Computed values

DFT (PBE) run on Na2LaIO6 (P2_1) finished: density ρ = 4.85 g cm⁻³, E_hull (compound itself excluded from the hull) = -71 meV per atom, cohesive energy = 4.30 eV atom⁻¹
PBE+U run on TiVO3 (titanium vanadium oxide) (R3c) finished: energy of the lowest non-altermagnetic order relative to the lowest altermagnetic order = 11.3 meV per magnetic atom, maximum altermagnetic spin splitting = 0.14 eV
r2SCAN with independent particles and HSE06's gap run on LiBaAsP6 (P21/m), gap: HSE06, wavelength: 589, thickness: 500 finished: high-frequency dielectric constant ε_∞ in the independent-particle approximation = 7.62
r2SCAN meta-GGA run on Mn2Co4GaTe (manganese cobalt gallium telluride) (P4/mmm) finished: density ρ = 9.05 g cm⁻³, cohesive energy = 3.94 eV atom⁻¹, N(E_F) = 0.22 per eV per atom
r2SCAN+U run on CoSn(BO3)2 (R-3) (remark: the magnetic order is undecided) finished: maximum magnetic moment on an individual atom = 2.66 μ_B, spontaneous magnetization = 0.36 T, FM stabilisation energy against the most favourable competing order = 0.0 meV per magnetic atom [expt.: saturation moment per atom 0.213 μB (powder, in a saturating field, 1.8 K, saturation magnetization in fields up to 14 T)]
r2SCAN meta-GGA run on (11-20)-oriented delta-Ni2Al3 surface, spin polarization neglected finished: E_surf = 1.88 J/m^2
DFT (PBE) run on P2O5 (Fdd2) finished: formation energy = -1.93 eV atom⁻¹ [expt.: formation enthalpy -3096 kJ/mol for P4O10 (orthorhombic, 298 K)]
r2SCAN meta-GGA run on BaCu2Mn2S4 (P2/m) finished: formation energy = -1.12 eV atom⁻¹
r2SCAN meta-GGA run on β-SO3 finished: density ρ = 2.39 g cm⁻³, E_hull (compound itself excluded from the hull) = -186 meV per atom, cohesive energy = 3.99 eV atom⁻¹ [expt.: density 2.42 g/cm³ (asbestos-like form); SO3 (phase not stated): cohesive energy 1480.8 kJ/mol (enthalpy of atomisation at 298.15 K)]
r2SCAN+rVV10 run on RbBiSnSe3 (rubidium bismuth tin selenide) (R3m) finished: magnetic moment per atom = 0.00 Bohr magnetons per atom
r2SCAN+D4 run on BiXeF9 (P-1) finished: magnetic moment per atom = 0.00 Bohr magnetons per atom
r2SCAN meta-GGA run on Tl3MnFeS4 (thallium manganese iron sulfide) (C2) finished: density ρ = 6.12 g cm⁻³, E_hull (compound itself excluded from the hull) = 0 meV per atom, cohesive energy = 3.54 eV atom⁻¹
HSE06 hybrid DFT run on ordered NbI2.5Br1.5 (P1) finished: computed min. direct gap = 1.40 eV
r2SCAN meta-GGA run on NaLaO2 (I41/amd) finished: density ρ = 4.90 g cm⁻³, E_hull (compound itself excluded from the hull) = -68 meV per atom, cohesive energy = 5.56 eV atom⁻¹
r2SCAN meta-GGA run on RbZnSb (P63/mmc) finished: formation energy = -0.51 eV atom⁻¹
DFT (PBE) run on TaFe3B2 (P6/mmm) finished: magnetic moment per atom = 0.14 Bohr magnetons per atom